Simulation summary

When orthorhombic VWO5 (Pmn21, no. 31) (+1.2% isotropic strain within the (001) plane) is calculated with r2SCAN, the mean atomic volume is 13.1 Å³ per atom.
We ran PBE+D3(BJ) on rhombohedral Au4Si3 (R-3m, no. 166) and found that its mean atomic volume is 17.4 Å³ per atom.
When rhombohedral WSSe (R3m, no. 160) is calculated with PBE+D3(BJ), the mean atomic volume is 18.5 Å³ per atom.
When C11b tungsten silicide (-1% isotropic strain within the (100) plane) is calculated with PBEsol, the mean atomic volume is 13.2 Å³ per atom. Measurements on unstrained WSi2 (I4/mmm) find a volume of 13.48 Å³/atom (diffraction).
When orthorhombic TaW2 (Fmmm, no. 69) (-1.2% axial strain in the [001] direction) is calculated with MACE-MPA-0 (machine-learned potential), the mean atomic volume is 16.7 Å³ per atom.
We ran PBEsol on cubic Ti2AlS4 (Fd-3m, no. 227) (P = 9 GPa) and found that its mean atomic volume is 16.6 Å³ per atom.
We ran PBE on cubic sodium metatantalate (Pm-3m, no. 221) and found that its mean atomic volume is 12.6 Å³ per atom. In experiments on it, the volume is 12.15 Å³/atom (diffraction).
When CsLuCuO3 (Imm2) is calculated with LDA, the mean atomic volume is 14.4 Å³ per atom.
When Mn3Fe3Ni4 (P4/mmm) (+1.2% uniaxial strain along [110]) is calculated with MEAM (force field), the mean atomic volume is 11.7 Å³ per atom.
We ran PET-MAD-S 1.6 (machine-learned potential) on SnSi2CGe2 (Cm) (+2.4% biaxial strain in the (001) plane) and found that its mean atomic volume is 19.3 Å³ per atom.
We ran PBEsol on monoclinic Na3Cr3GeO8 (P2/m, no. 10) and found that its mean atomic volume is 10.7 Å³ per atom.
We ran PBEsol on GaVS4 (Cmmm) (at 6 GPa) and found that its mean atomic volume is 17.2 Å³ per atom.
We ran MACE-MPA-0+D3(BJ) (machine-learned potential) on monoclinic Li3PSeS3 (Cm, no. 8) and found that its mean atomic volume is 19.2 Å³ per atom.
When trigonal HfZrNbN3 (P3m1, no. 156) is calculated with PBE, the mean atomic volume is 11.6 Å³ per atom.
We ran PBEsol on monoclinic FeCoB2 (P21/m, no. 11) (-2% isotropic strain within the (100) plane) and found that its mean atomic volume is 7.5 Å³ per atom.
We ran PBEsol on rock-salt stannous sulfide and found that its mean atomic volume is 23.5 Å³ per atom. Measurements on it find a volume of 24.39 Å³/atom (diffraction).
When orthorhombic VSi (Amm2, no. 38) (+1% axial strain in the [001] direction) is calculated with MACE-MPA-0 (machine-learned potential) (remark: doubtful: it relaxed to a cell whose proportions differ from the given one's by over 8%), the mean atomic volume is 13.0 Å³ per atom.
We ran PBE on trigonal AlSbO4 (aluminium antimonate) (P3121, no. 152) (-3% isotropic strain within the (0001) plane) and found that its mean atomic volume is 15.7 Å³ per atom.
We ran PBEsol+D3(BJ) on tetragonal CuSn (P4/mmm, no. 123) and found that its mean atomic volume is 17.2 Å³ per atom. In experiments on CuSn (P63/mmc), the volume is 19.33 Å³/atom (diffraction).
When FeIr3 (Pm-3m) is calculated with PBE (remark: not the ground state), the mean atomic volume is 14.0 Å³ per atom.
We ran r2SCAN on Ba10InAl10Bi (Pmm2) and found that its mean atomic volume is 32.9 Å³ per atom.
We ran LDA on orthorhombic HfSiO4 (hafnium(IV) silicate) (Cmmm, no. 65) and found that its mean atomic volume is 9.9 Å³ per atom. Measurements on HfSiO4 (I41/amd) find a volume of 10.73 Å³/atom (diffraction).
When monoclinic ZrTiO4 (zirconium titanate) (Cm, no. 8) (-1.6% axial strain in the [010] direction) is calculated with PBEsol, the mean atomic volume is 13.2 Å³ per atom.
We ran PBEsol on orthorhombic Ga5AlP6 (C222, no. 21) and found that its mean atomic volume is 20.2 Å³ per atom.
We ran PBE on monoclinic In2AlPSb2 (C2/m, no. 12) and found that its mean atomic volume is 26.7 Å³ per atom.
We ran Tersoff (force field) on 3C-carborundum (+1.2% axial strain in the [110] direction) and found that its mean atomic volume is 10.2 Å³ per atom. As measured, unstrained SiC (F-43m) has a volume of 10.35 Å³/atom (diffraction).
We ran PBE on tetragonal Fe2P (diiron phosphide) (P4/nmm, no. 129) and found that its mean atomic volume is 11.3 Å³ per atom. As measured, Fe2P (P-62m) has a volume of 11.46 Å³/atom (diffraction).
We ran PET-OMat-S (machine-learned potential) on PdAgNiIn (P3m1) and found that its mean atomic volume is 16.7 Å³ per atom.
We ran PBEsol on trigonal Pb3Zn3SSe5 (P3m1, no. 156) and found that its mean atomic volume is 28.1 Å³ per atom.
We ran MACE-MPA-0 (machine-learned potential) on tetragonal Ga2InAsSb2 (I-4m2, no. 119) and found that its mean atomic volume is 24.1 Å³ per atom.
We ran r2SCAN on Hf2InC MAX phase (P63/mmc) and found that its mean atomic volume is 17.5 Å³ per atom.
We ran PET-MAD-S 1.6+D3(BJ) (machine-learned potential) on rhombohedral InAl2GaS6 (R3, no. 146) (+3.6% isotropic strain within the (11-20) plane) and found that its mean atomic volume is 19.2 Å³ per atom.